rhombohedral ZnGeBr₆ [R3, no. 146], two-dimensional structure, number of layers: 5 / PBE+D3(BJ) / mean distance to the nearest neighbour: 2.525 Å / height between the outermost atoms: 27.60 Å / mean spacing of the layers: 6.162 Å
hexagonal Ti₂InC [P6₃/mmc, no. 194], (11-20) face, thickness t = 4.7 Å / DFT (PBEsol) / surface energy: 2.39 J/m2
BaZrPI [R3m], (11-20) surface, 4.1 Å film / DFT (PBEsol) / surface energy: 0.67 J/m2
hexagonal lithium bismuthide [P6₃/mmc, no. 194], (0001) face, thickness t = 16.9 Å / HSE06 hybrid DFT / calculated smallest direct gap: 1.411 eV
β-indium monoselenide, two-dimensional structure, 1-layer-thick film / r²SCAN+D3(BJ) / electron affinity: 4.20 eV [observed: InSe (layered, R3m): electron affinity 4.45 eV (few layers)]
tetragonal InZrCN [P4/mmm, no. 123], (110) face, thickness t = 4.6 Å / DFT-LDA / work function: 4.13 eV
face-centered cubic iridium, neutral H interstitial, 36-atom cell, chemical potentials of the pure elements / AM05 (remark: doubtful: it includes the strain energy of another functional's geometry) / formation energy: 0.73 eV
molybdenum, (001) surface slab, ~11 Å thick, outermost Mo replaced by W / DFT-LDA / work function: 4.46 eV